| formula | symmetry | system | theory | result | experiment |
|---|---|---|---|---|---|
| Co5Mn3O16 | Cm, #8 | - | r²SCAN+U | calculated least direct gap slope with log volume 1.82 eV; log moment slope with log volume 0.93; hydrostatic bulk modulus 154 GPa | - |
| Tl3LaPr2Te6 | C2/m, #12 | - | r²SCAN+rVV10 | formation energy -1.28 eV/atom | - |
| Tl4CeY3S8 | R-3m | - | r²SCAN+rVV10 | nearest neighbours (Y–S) 2.75 Å; nearest neighbours (Ce–S) 2.83 Å; nearest neighbours (Tl–S) 3.17 Å | - |
| Ca3Pt2Al2 | Pbcm, #57 | - | r2SCAN | states at the Fermi level 0.42 per eV per atom | - |
| Sr2Pt3Sn4Ge | P-4m2 | - | r2SCAN | unscreened plasma energy of free electrons 3.96 eV; least unscreened plasma energy over polarisations 2.28 eV; lowest plasmon 12.49 eV; plasmonic quality −ε1/ε2 at 633 nm 0.44; sunlight absorbed by an opaque piece 38 %; daylight through a 10 nm film 31 % | - |
| Ti2Ni4GaAl | P4/mmm | - | r2SCAN | formation energy -0.59 eV/atom | - |
| NH4MoO3(IO3) | Pna21 | - | r²SCAN+U | mean Bader charge (N) -1.17 e; mean Bader charge (H) 0.51 e; mean Bader charge (Mo) 2.85 e; mean Bader charge (I) 2.72 e; mean Bader charge (O) -1.07 e | - |
| HfPdGa | P-62m, #189 | - | r2SCAN | field gradient Vzz (Hf) 8.22 ×10²¹ V/m²; field gradient's asymmetry (Hf) 0.73; quadrupole coupling size (Hf) 669 MHz; highest NQR line (Hf) 135 MHz; field gradient Vzz (Ga) -3.23 ×10²¹ V/m²; field gradient's asymmetry (Ga) 0.89 | - |
| K3YBi2S6 | C2/m, #12 | - | r²SCAN+rVV10 shifted to the HSE06 gap | onset of direct absorption at 1 per μm 3.31 eV; calculated onset above band gap 0.47 eV; onset of direct absorption at 10 per μm 3.39 eV; direct absorption at 589 nm 0.00 per μm; efficiency of an ideal solar cell 0.5 μm thick by direct absorption 2.1 % | - |
| CsRhIrSb2 | I-4m2, #119 | 193Ir nuclear gamma resonance (NGR) spectrum | r²SCAN+rVV10 | isomer shift against Ir metal (Ir) -0.65 mm/s | - |
| V6Si5 | Ibam, #72 | - | r2SCAN | volume 12.9 Å³/atom | volume 13.22 Å³/atom (diffraction) |
| Cu2AgAu | P4/mmm, #123 | - | r2SCAN | states at the Fermi level per eV per atom of its element (Cu 3d) 0.088; states at the Fermi level per eV per atom of its element (Ag 4d) 0.049; states at the Fermi level per eV per atom of its element (Au 5d) 0.082 | - |
| AgCd2InSe4 | I-42m, #121 | - | r²SCAN+rVV10 | mean Bader charge (Ag) 0.32 e; mean Bader charge (Cd) 0.81 e; mean Bader charge (In) 1.15 e; mean Bader charge (Se) -0.77 e | - |
| MgScInTe3 | Cmcm, #63 | - | r²SCAN+rVV10 | electrons per atom (filled shells, Sc 3d) 1.7; band centre from the valence band top (filled shells, Sc 3d) -2.26 eV; electrons per atom (filled shells, In 5s) 1.9; band centre from the valence band top (filled shells, In 5s) -3.57 eV; electrons per atom (filled shells, In 5p) 1.1; electrons per atom (filled shells, Te 5s) 1.8 | - |
| Nb2PdTe6 | C2/m | - | r²SCAN+rVV10 | shear modulus 16.9 GPa; Young's modulus 43.2 GPa; Poisson ratio 0.28; density 7.15 g/cm³; hydrostatic bulk modulus 29.3 GPa; universal anisotropy index 2.2 | - |
| LiTiTe2 | P-3m1, #164 | - | r2SCAN | mean Bader basin volume (Li) 3.9 Å³; mean Bader basin volume (Ti) 11.9 Å³; mean Bader basin volume (Te) 39.9 Å³ | - |